{"compound": "Ni2ScB2", "space_group": "C2/c, No. 15", "method": "hybrid DFT (HSE06)", "computed energy band gap [eV]": 0.00}
{"compound": "Hf4AgGa", "space_group": "I422", "method": "DFT (PBEsol)", "stiffness matrix element C33 [GPa]": 169.6, "stiffness matrix element C44 [GPa]": 40.77, "direction-averaged Drude plasma frequency [eV]": 2.624, "ω_p (basal plane) [eV]": 2.052, "intraband plasma energy for polarisation parallel to the c axis [eV]": 3.499, "mean ρ_0 × λ over crystal directions [10⁻¹⁶ Ω m²]": 20.23}
{"compound": "InTi3N", "space_group": "Pm-3m, No. 221", "system": "(001) in-plane biaxial strain of +2%, no out-of-plane cell relaxation", "method": "DFT-LDA", "min. optical phonon freq. at Γ (imag. as negative) [cm⁻¹]": 163.4}
{"compound": "rock-salt indium monotelluride", "system": "under biaxial strain of -2.4% in the (111) plane", "method": "hybrid DFT (HSE06)", "computed energy band gap [eV]": 0.00, "experimental value": "unstrained InTe (I4/mcm): band gap = 0.22 eV (polycrystal, optical absorption)"}